DFT results

When Cu2ZnSiSe4 (wurtz-stannite, Pmn21) is measured, the smallest direct gap is 2.35 eV (300 K). HSE06 gives stannite-type copper zinc silicon selenide a calculated least direct gap of 1.61 eV.

r2SCAN+U predicts that MnSO3·H2O in No. 40 has a calculated least direct gap of 4.75 eV.

As measured, LiZnSb (GaGeLi type, P63mc) has a density of 5.222 g/cm³. HSE06 gives cubic lithium zinc antimonide a calculated least direct gap of 1.52 eV and a density of 5.22 g/cm³.

As measured, NaInO2 (R-3m) has a band gap of 3.9 eV (rhombohedral delafossite, powder, diffuse reflectance spectroscopy). r2SCANh gives NaInO2 in R-3m a calculated least direct gap of 3.61 eV, a density of 5.75 g/cm³ and an energy above competing phases of -175 meV/atom.

In the lab, PbS (Fm-3m) shows a smallest direct gap of 0.41 eV (rocksalt, 300 K, direct). HSE06 predicts that galena (PbS) in Fm-3m has a calculated least direct gap of 0.87 eV.

HSE06 predicts that Li5OP in No. 62 has a calculated least direct gap of 2.61 eV.

HSE06 predicts that O12Ra4Si3Ti in No. 6 has a calculated least direct gap of 5.74 eV, a density of 6.39 g/cm³ and an energy above competing phases of 82 meV/atom.

HSE06 predicts that B2K3Nb3O12 in No. 157 has a calculated least direct gap of 4.22 eV, a density of 3.82 g/cm³ and an energy above competing phases of -12 meV/atom.

r²SCAN gives cobalt pyroborate (Co2B2O5) in No. 2 a calculated least direct gap of 1.56 eV.

HSE06 gives BiLuO3 in No. 62 a calculated least direct gap of 3.96 eV.

r²SCAN predicts that AlO7ScSi2 in No. 5 has a calculated least direct gap of 5.26 eV.

HSE06 gives Br7NbTa2 in No. 139 a calculated least direct gap of 0.94 eV.

r2SCAN+rVV10 gives KPZn in No. 187 a calculated least direct gap of 1.34 eV.

r²SCAN gives rock-salt magnesium monosulfide in No. 225 a calculated least direct gap of 4.64 eV.

HSE06 gives BaK4O3 in No. 44 a calculated least direct gap of 2.99 eV, a density of 2.96 g/cm³ and an energy above competing phases of 25 meV/atom.

HSE06 gives AsF6In in No. 166 a calculated least direct gap of 5.40 eV, a density of 3.73 g/cm³ and an energy above competing phases of 254 meV/atom.

HSE06 gives Ga4SeS5 in P1 a calculated least direct gap of 2.87 eV.

HSE06 predicts that LiTl2InF6 in Fm-3m has a calculated least direct gap of 5.07 eV.

r²SCAN predicts that Ba2Sc2O5 in P4/nmm has a calculated least direct gap of 2.82 eV.

In experiments on Ho2S3 (monoclinic, P21/m), the band gap is 2.58 eV. PBE predicts that Ho2S3 in Pnma (remark: 4f levels left out) has a calculated least direct gap of 0.62 eV.

r²SCAN predicts that CrNiO5P in No. 15 has a calculated least direct gap of 2.08 eV.

HSE06 predicts that silver hexachloroplatinate(IV) (Ag2PtCl6) in No. 148 has a calculated least direct gap of 2.81 eV.

r2SCAN+rVV10 predicts that AgCd2CsTe3 in No. 40 has a calculated least direct gap of 0.50 eV.

r2SCAN+rVV10 predicts that TlSnF3 in Cmcm has a calculated least direct gap of 2.33 eV.

HSE06 predicts that Cs3Au3P2 in R-3m has a calculated least direct gap of 1.86 eV.

r2SCAN+U gives CoNi3O4 in No. 221 a calculated least direct gap of 3.00 eV.

HSE06 predicts that LuO11Sr2Ta3 in No. 11 has a calculated least direct gap of 5.58 eV, a calculated band gap with spin-orbit coupling of 5.49 eV, a density of 8.25 g/cm³ and an energy above competing phases of 31 meV/atom.

HSE06 predicts that BeF6Hf in No. 225 has a calculated least direct gap of 9.72 eV.

r2SCAN+rVV10 gives Na4O(OH)2 in C2/m a calculated least direct gap of 1.93 eV.

r²SCAN gives lithium tetrahydrogallate (LiGaH4) in No. 74 a calculated least direct gap of 5.02 eV.

Measurements on WO3 (P21/c) find a smallest direct gap of 3.5 eV (direct optical gap, photoelectrochemical). HSE06 gives tetragonal tungstic oxide in No. 130 a calculated least direct gap of 2.38 eV.

PBE gives caesium hexafluorophosphate (CsPF6) in No. 166 a calculated least direct gap of 7.05 eV.